Computed values

| Compound | Space group | System | Method | Calculated band gap [eV] | experimental value |
|---|---|---|---|---|---|
| CuP₂ | P2₁/c | at the r2SCAN geometry | HSE06 with spin-orbit coupling | 1.52 | band gap = 1.51 eV (optical absorption edge at room temperature) |
| alpha-SrSiO₃ | C2/c | - | BLYP | 4.61 | - |
| tetragonal TlInTe₂ | I4/mcm | based on the r²SCAN-rVV10 crystal structure | G0W0@r²SCAN | 1.21 | band gap = 0.86 eV (indirect) |
| α-FeP₄ | P2₁/c | at the r2SCAN geometry | G0W0@r²SCAN | 1.31 | band gap = 0.32 eV (monoclinic, 300 K, thermal gap, twice the resistivity activation energy, resistivity vs temperature) |
| LiOH | P4/nmm | - | SCAN | 4.80 | - |
| alpha-BaZn₂As₂ | Pnma | at the r2SCAN geometry | r²SCANh | 0.95 | BaZn2As2 (tetragonal ThCr2Si2-type (beta), I4/mmm): band gap = 0.23 eV (ceramic, four-probe dc conductivity) |
| α-As₂Te₃ | - | - | r²SCANh | 0.76 | band gap = 1.0 eV (monoclinic, 0 K) |
| TlTaS3 | Pnma | on the r2SCAN structure | PBEsol+DMFT at 600 K with a fixed double counting, paramagnetic | 0.60 | band gap = 0.78 eV (chain structure of edge-sharing double octahedra, powder, optical measurement) |
| vacancy-ordered layered perovskite Cs₃Bi₂Br₉ | - | - | HSE06, corrected for spin-orbit coupling | 2.36 | optical gap = 2.6 eV (trigonal layered perovskite derivative, powder, UV-vis diffuse reflectance) |
| Cs₂HgSn₃S₈ | P2₁2₁2₁ | - | DFT-HSE06 | 2.92 | band gap = 2.72 eV (orthorhombic) |
| K₃B₆O₁₀Br | R3m | - | MS2 | 5.88 | - |
| B3 MgS | - | at the r2SCAN geometry | HSE06 with spin-orbit coupling | 4.50 | - |